DFT results

| Crystal | Space group | Case | Functional | Remark | Result | measured |
|---|---|---|---|---|---|---|
| Heusler TiZr2Al | - | on the lattice of HfZr2Al | PBE | - | spin polarisation of the electronic states near the Fermi level -9.97 % | - |
| orthorhombic Ba2ZrTiO6 | Pmm2 | - | PBEsol | - | maximum first-shell bond length around titanium 2.057 Å | - |
| orthorhombic MnFeNi6 | Cmmm | - | MEAM (force field) | - | lowest zone-center optical phonon frequency (negative if imaginary) 141.1 cm-1 | - |
| rhombohedral PbB2GeO6 | R-3 | -1.5% biaxial strain in the (0001) plane | PBE | - | a-axis lattice constant 4.773 Å; unit-cell parameter c 17.18 Å; density 5.842 g/cc; average nearest-neighbor distance ⟨dNN⟩ 1.554 Å; distance from boron to the closest atom in its first coordination shell 1.382 Å; maximum first-shell bond length around boron 1.382 Å | - |
| monoclinic CoPt3Ge2Si2 | Pm | - | MACE-MPA-0 (machine-learned potential) | - | bulk modulus B 173 GPa | - |
| VW2NbS8 | Pmm2 | +2% uniaxial strain along [100] | LDA | - | theoretical bandgap 0.0 eV | - |
| orthorhombic Mn2Cu2GeSb | Pmm2 | +2% biaxial strain in the (100) plane | PET-OMat-S (machine-learned potential) | - | V/N 16 A^3/atom | - |
| cubic Sn3SiC4 | P-43m | - | PBEsol | - | V/N 14 A^3/atom | - |
| tetragonal TiWAl6 | P4/mmm | - | PET-MAD-S 1.6 (machine-learned potential) | without LO-TO splitting | maximum zone-center phonon frequency (no LO-TO splitting) 382 cm-1 | - |
| LaYAl2O6 | Imm2 | - | PBEsol | - | heat of formation -3.4 eV per atom | - |
| monoclinic SnGe3Se3Te | Pm | +1.8% shear strain between [100] and [010] | LDA | doubtful: the gap is so narrow that the bands may be inverted | orientationally averaged effective hole mass (harmonic average) 0.251 mₑ | - |
| GeSi9 | R3m | -1.5% biaxial strain in the (0001) plane | PBE | - | strain energy per atom 6.135 meV atom⁻¹; average in-plane stress (tensile positive) -3.237 GPa | - |
| rhombohedral CoNi3 | R-3m | +3% biaxial strain in the (0001) plane | PBEsol | - | V/N 11 A^3/atom | - |
| FePtNi | P3m1 | +1% biaxial strain in the (0001) plane | PBEsol | - | density of electronic states g(E) within roughly 0.2 eV on either side of the Fermi level 0.873 states/eV per atom; mean magnitude of the group velocity on the Fermi surface 3.969 10⁵ m/s; spin polarisation of the electronic states near the Fermi level -58.77 %; highest spin moment of any atom 2.826 μ_B; strain energy per atom 3.182 meV atom⁻¹; average in-plane stress (tensile positive) 4.584 GPa | - |
| orthorhombic ditantalum pentoxide | Cmmm | -1.6% biaxial strain in the (001) plane | LDA | - | theoretical smallest direct gap 2.670 eV | unstrained Ta2O5 (Amm2): band gap 4.0 eV (powder, diffuse reflectance) |
| rhombohedral Co8GeSi7 | R3 | +3.6% shear strain between [0001] and [1-100] | MACE-MPA-0 (machine-learned potential) | - | strain energy per atom 5.370 meV atom⁻¹; shear stress component 4.340 GPa | - |
| trigonal Mg5ZnO6 | P-3m1 | - | HSE06@PBE | - | theoretical smallest direct gap 5.680 eV | - |
| GaSb | Pmmn | - | MACE-MPA-0 (machine-learned potential) | - | V/N 24 A^3/atom | - |
| cadmium(II) telluride | - | - | LDA | - | V/N 33 A^3/atom | volume 34.01 Å³/atom (diffraction) |
| tetragonal MnFe3 | P4/mmm | -2% biaxial strain in the (110) plane | RPBE | - | net spin moment 1.9 Bohr magnetons per atom | - |
| tetragonal RhPt | P4/mmm | -0.8% biaxial strain in the (110) plane | PBEsol+SOC | - | density of electronic states g(E) within roughly 0.2 eV on either side of the Fermi level 1.545 states/eV per atom | - |
| ReMoO6 | P4/nmm | -4.5% biaxial strain in the (001) plane | MACE-MPA-0 (machine-learned potential) | - | strain energy per atom 55.78 meV atom⁻¹; average in-plane stress (tensile positive) -11.25 GPa | - |
| cubic AgIn | Pm-3m | - | PBE+D3 | doubtful: it includes the strain energy of another functional's geometry | heat of formation 0.0 eV per atom | - |
| trigonal RuCoNiSi6 | P3m1 | - | r2SCAN | - | density of electronic states g(E) within roughly 0.2 eV on either side of the Fermi level 0.305 states/eV per atom | - |
| cubic neodymium monosulfide | Fm-3m | +2.4% uniaxial strain along [001] | SCAN | - | V/N 24 A^3/atom | unstrained NdS (Fm-3m): volume 22.92 Å³/atom (diffraction) |
| monoclinic SnGeSe4 | P2_1/c | +1.6% uniaxial strain along [010] | PBEsol | - | a-axis lattice constant 6.762 Å; cell length b 6.756 Å; unit-cell parameter c 6.842 Å; density 5.415 g/cc; average nearest-neighbor distance ⟨dNN⟩ 2.561 Å; distance from germanium to the closest atom in its first coordination shell 2.777 Å | - |
| rhombohedral Ge3Si3N8 | R-3m | +1% biaxial strain in the (0001) plane | PBE | - | a-axis lattice constant 5.748 Å; unit-cell parameter c 13.98 Å; density 5.157 g/cc; average nearest-neighbor distance ⟨dNN⟩ 1.919 Å; distance from germanium to the closest atom in its first coordination shell 1.910 Å; maximum first-shell bond length around germanium 1.989 Å | - |
| tetragonal ThTc2Si2 | I4/mmm | -0.8% biaxial strain in the (001) plane | r2SCAN | - | V/N 18 A^3/atom | - |
| rhombohedral Cd2TiSnO6 | R3 | +1.6% biaxial strain in the (0001) plane | r2SCAN | - | V/N 13 A^3/atom | - |
| hexagonal ScAl3C3 | P6_3/mmc | - | LAK | doubtful: it includes the strain energy of another functional's geometry | heat of formation -0.5 eV per atom | - |
| antiperovskite Sc3AlC | Pm-3m | on the lattice of Sc3GaC | PET-OMat-S (machine-learned potential) | - | GH 83.35 GPa; VRH-averaged elastic modulus E 197.3 GPa; C11 220.7 GPa; C12 45.51 GPa; C44 80.64 GPa; νH 0.183 | - |
| tetragonal ScInN2 | P4/mmm | +3% uniaxial strain along [001] | r2SCAN | without LO-TO splitting | maximum zone-center phonon frequency (no LO-TO splitting) 481 cm-1 | - |